Computed values

Formula  Space group  System  Method  Cell volume per atom [Å³ per atom]  experiment
rhombohedral CdAl4Sb4S  R3m  -  HSE  28.6  -
scheelite ScVO4  -  -  GGA-PBEsol  10.3  ScVO4 (I41/amd): volume = 11.79 Å³/atom (296 K, diffraction)
EuGe2-type BaSi2  -  +1.6% uniaxial deformation along [11-20]  GGA-PBEsol  24.8  unstrained BaSi2 (P-3m1): volume = 25.20 Å³/atom (diffraction)
orthorhombic Zr2MnNi2  Immm  -  MACE-MPA-0 (machine-learned potential)  16.1  -
Heusler Ni2CuSn  -  -0.75% uniaxial deformation along [001]  SevenNet-l3i5 (machine-learned potential)  13.3  unstrained Ni2CuSn (Fm-3m): volume = 13.05 Å³/atom (diffraction)
triclinic C6H6In2F2O4  P-1  -  HSE06+D3  11.3  -
PdCoNiAuIn6  Pm  -  r²SCAN  19.3  -
orthorhombic ScTiCu  Cmmm  -  PET-OMat-S (machine-learned potential)  17.3  -
orthorhombic BaAg2SiSe2Te2  Fmm2  -  SOGGA  27.3  -
rhombohedral La4Ti3O12  R-3  -  GGA-PBEsol  12.1  volume = 12.33 Å³/atom (diffraction)
trigonal Nb2Ti3Cu4  P-3m1  -  SevenNet-l3i5 (machine-learned potential)  15.0  -
cubic WCo3  Pm-3n  -  GGA-PBEsol  11.6  WCo3 (P63/mmc): volume = 11.69 Å³/atom (diffraction)
orthorhombic SrCuSe2  Cmcm  (001) biaxial strain, ε = -1.2%  GGA-PBEsol  24.9  -
Fe2Co2Al  R-3m  -  r²SCAN  11.6  -
orthorhombic Cd4SnTe5  Imm2  -  PET-OMat-S (machine-learned potential)  38.4  -
C10F8  P21/c  +1.6% uniaxial strain along [010]  PET-OMat-S+D3(BJ) (machine-learned potential)  13.1  unstrained C10F8 (P21/c): volume = 11.76 Å³/atom (100 K, diffraction)
monoclinic Pb3MoO6  C2/m  (001) biaxial strain, ε = -1%  PET-MAD-S 1.6 (machine-learned potential)  15.4  -
cubic CsHgBr3  Pm-3m  -  r²SCAN  35.3  volume = 38.42 Å³/atom (diffraction)
C34H22S4  C2/m  -  rVV10  10.9  volume = 11.16 Å³/atom (150 K, diffraction)
orthorhombic In4AlP3As2  Imm2  -  GGA-PBEsol  25.3  -
α-quartz SiO2  -  -  r2SCAN+D3(BJ)-ATM  12.4  volume = 12.54 Å³/atom (diffraction)
orthorhombic ScMnAl  Imma  -  MACE-MPA-0 (machine-learned potential)  16.6  -
tetragonal Pb7Bi3O2  I4/mmm  -  LDA  26.7  -
hexagonal Rb2NbVS4  P-6m2  -  r²SCAN  20.5  -